Calculated properties

When the (001) face of tetragonal Zr5Se4 in I4/m (3.6 Å slab) is calculated with HSE06 hybrid DFT, the ionization energy is 3.63 eV.
In the lab, ZnGeO3 (R-3) shows a = 4.957, c = 13.86 Å (ilmenite type, high-pressure phase). We ran DFT (PBEsol) on ilmenite-type ZnGeO3 in R-3 and found that its density is 6.229 g/cm^3, its average nearest-neighbor distance ⟨dNN⟩ is 1.903 Å, its a-axis length is 4.984 Å, its lattice constant c is 13.83 Å and its average distance between Ge and its 6 nearest neighbours is 1.911 Å.
We ran r2SCAN meta-GGA on a neutral Se-on-Cu antisite defect (next to 1 Cu, 2 S, 2 Se and 2 Zr) in triclinic Cu2ZrSSeTe in P-1 (periodic cell with 24 atoms) (remark: doubtful: the moment doesn't fit the electron count, so bands are partly filled on this k-mesh) and found that its calculated largest spacing between adjacent energy levels near the Fermi level is 0.551 eV and its calculated highest occupied to lowest unoccupied eigenvalue gap is 0.000 eV.
We ran r2SCAN meta-GGA on the (110) face of cubic ordered SrMg0.5Zn0.5 in Fm-3m (11.2 Å slab) and found that its density of states N(E) averaged over approximately EF ± 0.2 eV is 0.885 states/eV per atom.
When the (100) face of tetragonal Ru2CuO6 in P42/mnm (6.7 Å slab) is calculated with vdW-DF (remark: doubtful: it includes the strain energy of another functional's geometry), the surface energy γ is 1.10 J/m^2.
We ran DFT (PBEsol) on orthorhombic Mg4BeZnS4Se2 in Amm2 and found that its electron effective mass m* is 0.35 mₑ.
When a neutral vanadium-on-W antisite defect (8-fold site) in rhombohedral Ti2V2W3 in R-3m (periodic cell with 28 atoms) is calculated with SOGGA, the density of states N(E) averaged over approximately EF ± 0.4 eV is 1.378 states/eV per atom.
We ran r2SCAN meta-GGA on substitutional B on the Ge site (site 10 of 12) in monoclinic ordered Sn0.25Ge0.75 in Cm (1 in every 36 substituted) and found that its a-axis length is 7.182 Å, its lattice parameter b is 4.148 Å, its lattice constant c is 27.34 Å, its average of the 4 shortest interatomic distances from the doping site is 2.200 Å and its relative variation of the volume per atom is -2.010 %.
When substitutional P on the N site (site 2 of 6) in trigonal ordered YSc1.5In0.5N3 in P3m1 (1 in every 18 substituted) is calculated with B1WC, the calculated largest spacing between adjacent energy levels near the Fermi level is 1.107 eV and the calculated highest occupied to lowest unoccupied eigenvalue gap is 1.107 eV.
When a neutral Cu-on-Ag antisite defect (site 1 of 4) in triclinic Ag7Cu in P-1 (24-atom supercell, Cu-rich conditions) is calculated with r2SCAN+SOC (remark: doubtful: it includes the strain energy of another functional's geometry), the E_f is 0.41 eV.
When monoclinic Pt7Ag4 in C2/m is calculated with DFT (PBEsol), the incompressibility is 213 GPa.
When a neutral Cu interstitial defect in tetragonal WO3 in P-421m (32-atom supercell, W-rich conditions) is calculated with r2SCAN meta-GGA, the E_f is 1.44 eV.
When hexagonal TiNiGe in P-62m is calculated with TASK, the density of states N(E) averaged over approximately EF ± 0.4 eV is 0.585 states/eV per atom.
We ran AM05 on tetragonal RbCaH2F in P4/mmm and found that its calculated largest spacing between adjacent energy levels near the Fermi level is 2.913 eV and its calculated highest occupied to lowest unoccupied eigenvalue gap is 2.913 eV.
When a (110) film of IrPtGe4 (with a thickness of about 8 Å) is calculated with r2SCAN meta-GGA, the work function is 4.89 eV.
When orthorhombic Ca2LaRh in Cmcm is calculated with PET-OMAD-S (machine-learned potential), the enthalpy of formation is -0.34 eV atom⁻¹.
We ran GAM on the (001) face of monoclinic ordered KTe0.5Se1.5 in P21/c (18.8 Å slab) and found that its EA is 3.30 eV.
We ran DFT (PBEsol) on orthorhombic CaCr2B6 in Immm and found that its density of states N(E) averaged over approximately EF ± 0.4 eV is 0.426 states/eV per atom.
When the (100) face of tetragonal MgLaGa2Al in I-4m2 (10.8 Å slab) is calculated with r2SCAN+SOC (remark: doubtful), the density of states N(E) averaged over approximately EF ± 0.2 eV is 0.351 states/eV per atom.
When the (100) surface of SrNi2P2 in I4/mmm (3.9 Å film) is calculated with HISS, the ionization energy is 5.17 eV.
We ran r2SCAN meta-GGA on a neutral Ga-on-C antisite defect (site 1 of 2) in trigonal Hf8Ga2C3N3 in P-3m1 (periodic cell with 48 atoms) and found that its average outward relaxation of the first-neighbor shell around the defect is 0.197 Å and its maximum atomic displacement in the host lattice is 0.198 Å.
We ran HSE06 hybrid DFT on tetragonal SrZn4Ge3 in P4/mmm and found that its density of states N(E) averaged over approximately EF ± 0.4 eV is 0.173 states/eV per atom.
When monoclinic MgPb4Se5 in C2/m is calculated with WC, the calculated minimum direct energy gap is 0.891 eV.
When trigonal Sn4PtS8Se2 in P3m1 is calculated with r2SCAN+D3(BJ), the a-axis length is 3.669 Å and the lattice constant c is 29.25 Å.
We ran HSE06 hybrid DFT on a (111) film of Y2FeGa6 (ca. 15 Å thick, in the ordered crystal's own setting, outermost Ga sites occupied by Al) (remark: doubtful) and found that its work function is 4.38 eV.
When Co substituting for Cu in Cu2Al3 in P-3m1 (1 in 12) is calculated with vdW-DF-C09, the density of states N(E) averaged over approximately EF ± 0.4 eV is 0.264 states/eV per atom.
When the (110) face of orthorhombic Pt3Ag7 in Pmm2 (6.9 Å slab) is calculated with HSE06 hybrid DFT, the calculated Eg is 0.00 eV.
When the (001) face of cubic TlAt in Fm-3m (3.5 Å slab) is calculated with DFT (PBEsol), the ionization energy is 4.95 eV.
Measurements on Ca3SiO (Pnma) find a band gap of 0.87 eV (powder, diffuse reflectance). When cubic inverse perovskite Ca3SiO is calculated with SCAN, the calculated Eg is 0.20 eV.
When substitutional Br on the Se site (site 3 of 3) in trigonal ordered Mg0.25Cd0.75Se0.75Te0.25 in P3m1 (1 in every 12 substituted) is calculated with DFT (PBEsol), the ΔE_sub is 0.60 eV.
We ran r2SCAN+rVV10 on cubic VMnAl2 in F-43m and found that its enthalpy of formation is -0.22 eV atom⁻¹.
When tetragonal ordered ScHf0.5Zr1.5Zn3 in I4mm is calculated with PET-MAD-S 1.6 (machine-learned potential), the V/N is 18.3 Å³ per atom.